Formula; Space group; System; Functional; Remark; Result; expt.
AlBAs2; R3m, No. 160; -1.5% biaxial strain in the (0001) plane; DFT-PBE; -; volume per atom 18 Å³ per atom; -
ordered Si0.5Sn0.5; P3m1, No. 156; -; GW (G0W0@PBE); -; computed E_gap 0.8 eV; -
TaW2Mo; Pmmm; -; EAM (force field); -; bulk elastic modulus 262 GPa; -
NaTl-type LiCd; Fd-3m, No. 227; -; LDA (VWN); -; "density of states within about 0.2 eV of the Fermi energy 0.328 states/eV per atom; average electron speed at the Fermi level 10.25 10⁵ m/s"; -
AgAl; P-3m1, No. 164; -; DFT-PBE; doubtful; density of states within about 0.2 eV of the Fermi energy 0.252 states/eV per atom; -
fluorite-type AuGa2; -; -2.4% uniaxial strain along [001]; DFT-PBEsol; -; room-temperature resistivity 9 micro-ohm cm; unstrained AuGa2 (Fm-3m): resistivity = 13 μΩ cm (295 K, quoted from Jan et al.)
blue gold (AuIn2); -; +1.6% biaxial strain in the (001) plane; PBE+D3; -; volume per atom 24 Å³ per atom; unstrained AuIn2 (Fm-3m): volume = 22.91 Å³/atom (diffraction)
rock salt MgO; -; at 6 GPa; DFT-PBEsol; without LO-TO splitting; maximum zone-center phonon frequency (no LO-TO splitting) 425 cm^-1; MgO (rocksalt, Fm-3m) at ambient pressure: highest zone-centre phonon = 396.5 cm⁻¹ (single crystal, 295 K, infrared reflectance)
δ-TiN; -; -2.4% uniaxial strain along [110]; SevenNet-0 (machine-learned potential); -; lowest optical phonon frequency at Γ (imaginary shown as negative) 488.8 cm^-1; -
LiBGeO4; I-4, No. 82; at 3 GPa; DFT-PBEsol; -; "cell length a 4.466 Å; unit-cell parameter c 6.835 Å; crystallographic density D_x 3.761 g/cm3; mean nearest-neighbour distance 1.581 Å; d_min(B–first shell) 1.472 Å; longest B–X distance (X = first-shell neighbor) 1.472 Å"; LiBGeO4 (I-4) at ambient pressure: a = 4.501, c = 6.898 Å
rock salt SrO; -; +2.25% biaxial strain in the (001) plane, other dimensions held; DFT (LDA); -; "directionally averaged hole effective mass (harmonic mean) 0.809 m0; energy relative to the unstrained structure 11.88 meV atom⁻¹; direction-averaged in-plane stress σ_ip (positive for tension) 5.045 GPa"; -
ordered Mg0.5Hg0.5S; P-4m2, No. 115; -2% uniaxial strain along [001]; MS2; -; "directionally averaged hole effective mass (harmonic mean) 0.424 m0; energy relative to the unstrained structure 0.768 meV atom⁻¹; longitudinal stress in uniaxial tension (+) or compression (−) -0.455 GPa"; -
hexagonal La2O3; P-3m1, No. 164; +1.2% biaxial strain in the (0001) plane; DFT-PBEsol; -; volume per atom 16 Å³ per atom; unstrained La2O3 (Ia-3): volume = 18.62 Å³/atom (diffraction)
NbC; P63/mmc, No. 194; -; DFT (r2SCAN); -; room-temperature resistivity 36 micro-ohm cm; NbC (Fm-3m): resistivity = 19 μΩ cm
Zr2P2S; P-3m1, No. 164; -; PET-MAD-S 1.6 (machine-learned potential); without LO-TO splitting; maximum zone-center phonon frequency (no LO-TO splitting) 326 cm^-1; -
trigonal LiNbO3; -; at 8 GPa; DFT-PBEsol; -; "cell length a 5.023 Å; unit-cell parameter c 13.59 Å; crystallographic density D_x 4.962 g/cm3; mean nearest-neighbour distance 1.895 Å; d_min(Li–first shell) 1.968 Å; longest Li–X distance (X = first-shell neighbor) 2.180 Å"; LiNbO3 (R3c) at ambient pressure: a = 5.147, c = 13.856 Å (298 K, stoichiometric composition, X-ray diffraction), density = 4.647 g/cm³ (single crystal, congruent composition)